Computed values

Calculations on NbP in I41md (-1% biaxial strain in the (001) plane) with PET-MAD-S 1.6 (machine-learned potential) (remark: without LO-TO splitting) yield a highest zone-center phonon frequency of 370 cm⁻¹. When unstrained NbP (non-centrosymmetric body-centred tetragonal (NbAs type), I41md) is measured, the highest zone-centre phonon is 389.2 cm⁻¹ (single crystal, 300 K, polarized micro-Raman). Calculations on In3Al4P3As4 in #160 (+0.8% biaxial strain parallel to (0001)) with PBEsol yield a volume of 24.2 Å³ per atom. With PBEsol, we obtain for Ge2Ga2Te5 in P-3m1 a density of states within about 0.2 eV of the Fermi level of 0.374 states/eV per atom. Calculations on ordered PbS0.25Se0.25Te0.5 in #12 with PBE yield a formation energy of -0.47 eV per atom. With PBEsol, we obtain for a 2D slab of Zr2VWSe8 (remark: not the ground state; doubtful) a largest spin moment on one atom of 1.166 μB. Calculations on Ga5AlP6 in #8 (+1.5% biaxial strain parallel to (001)) with PBEsol yield a lattice constant a of 14.49 Å, a lattice constant b of 3.896 Å, a lattice constant c of 9.074 Å, a density of 3.786 g/cm³, a mean distance to the nearest neighbour of 2.360 Å and a shortest distance from Ga to its first shell of neighbours of 2.352 Å. Calculations on SnSSe in #8 (+1.2% biaxial strain parallel to (100)) with PBE+D3(BJ) yield a longest distance from Sn to its first shell of neighbours of 2.737 Å and a strain normal to the (100) plane of -1.185 %. With PET-OMAD-S (machine-learned potential), we obtain for ordered Ga0.75Al0.25P in #115 (remark: without LO-TO splitting) a highest zone-center phonon frequency of 444 cm⁻¹. Calculations on ordered CdSe0.5Te0.5 in #187 (under an applied pressure of 6 GPa) with PBE yield a lattice constant a of 4.049 Å, a lattice constant c of 6.770 Å, a density of 7.451 g/cm³, a mean distance to the nearest neighbour of 2.860 Å, a shortest distance from Te to its first shell of neighbours of 2.941 Å and a longest distance from Te to its first shell of neighbours of 2.941 Å. With r2SCAN+rVV10, we obtain for BaSrTi2O6 in Amm2 a calculated smallest direct gap of 2.641 eV. Experimentally, BaSrTi2O6 (alloy, Pm-3m) has a smallest direct gap of 3.96 eV (film, optical transmittance). With LDA+U, we obtain for CuIn2O4 in #227 (remark: doubtful: a missing or small moment may come from starting with too little spin, or none) a density of states within about 0.4 eV of the Fermi level of 0.609 states/eV per atom. Calculations on CuZn2GaS4 in #121 with PBE+rVV10L yield a mean electron effective mass of 0.16 electron masses.